First-principles data

| Formula | Symmetry | Case | experiment | Theory | V/N [Å³ per atom] |
|---|---|---|---|---|---|
| Sc6As2PSe3 | C2/m | - | - | r²SCAN | 20.1 |
| HfZrTa2Ge2 | I4mm | - | - | r²SCAN+SOC | 18.4 |
| CdPbCaO2Br2 | Cm | - | - | r²SCAN+rVV10 | 21.6 |
| strontium trisulfide | P-42_1m | - | - | GGA-PBEsol | 21.3 |
| Al3N2P | I-4m2 | - | - | GGA-PBEsol | 13.2 |
| As2Sb2SeSTe4 | P2/m | - | - | HSE06+D3(BJ) | 26.3 |
| MgCa3O4 | Cmmm | -0.8% [001] uniaxial strain | - | GGA-PBEsol | 12.5 |
| B2 iron monosilicide | - | under biaxial strain of +1% in the (110) plane | - | GGA-PBEsol | 10.3 |
| Sc2N | P63mc | - | - | DFT-LDA | 15.2 |
| Rb2TeO3 | P321 | +1.5% biaxial strain in the (0001) plane | unstrained Rb2TeO3 (C2/m): volume 22.73 Å³/atom (diffraction) | r²SCAN+SOC | 23.5 |
| discandium carbide | I4_1/amd | - | - | r²SCAN+D3(BJ)-ATM | 17.2 |
| RbKAlF5 | Pmmm | - | - | DFT-LDA | 15.9 |
| GaAlTe3 | Cc | under biaxial strain of -2% in the (100) plane | - | r²SCAN | 31.5 |
| GaGeP | P3m1 | - | - | optPBE-vdW | 22.1 |
| GaRh2BaAs | I4mm | under biaxial strain of +0.5% in the (100) plane | - | SevenNet-0 (machine-learned potential) | 21.6 |
| SnCu2S2Te | Imm2 | under 12 GPa | - | GGA-PBEsol | 19.3 |
| Sn2Si3Ge5 | R3m | - | - | HSE | 24.2 |
| zincblende gallium(III) nitride | - | under 8 GPa | GaN (P63mc) at ambient pressure: volume 11.52 Å³/atom (diffraction) | DFT-LDA | 10.7 |
| Hf3C2N | P-3m1 | - | - | MACE-MPA-0 (machine-learned potential) | 12.2 |
| Cu2MgSrSi2 | P-3m1 | - | - | DFT-LDA | 17.3 |
| WIn6O12 | R-3 | -1.2% [0001] uniaxial strain | unstrained WIn6O12 (R-3): volume 12.19 Å³/atom (diffraction) | GGA-PBEsol | 12.3 |
| Ni2CuPt3Nb6 | C2/m | under 10 GPa | - | HSE | 14.5 |
| CdCu2SiSeTe3 | Cm | - | - | SevenNet-l3i5 (machine-learned potential) | 27.2 |
| Ca3ZnN2O | P4/mmm | - | - | revTPSS | 15.4 |
| AlGa4ScSb6 | P3m1 | - | - | OFR2 | 29.4 |
| Cd4SrSe2S3 | Immm | - | - | PET-OMAD-S (machine-learned potential) | 22.1 |
| Pt2Mo-type Ni2V | Immm | - | volume 11.57 Å³/atom (diffraction) | HSE | 11.0 |
| TlLi2I3 | P-4m2 | under 2 GPa | - | vdW-DF3-opt1 | 30.2 |
| Sn2Zr | Fddd | - | - | SCAN | 22.5 |
| rhombohedral perovskite lanthanum aluminum oxide | - | - | volume 10.85 Å³/atom (diffraction) | GGA-PBEsol | 10.8 |
| Ca3SSe2 | Immm | - | - | SCAN+rVV10 | 25.0 |
| α′-FeCo | - | under biaxial strain of -1% in the (111) plane | unstrained FeCo (Pm-3m): volume 11.66 Å³/atom (diffraction) | GGA-PBEsol | 10.8 |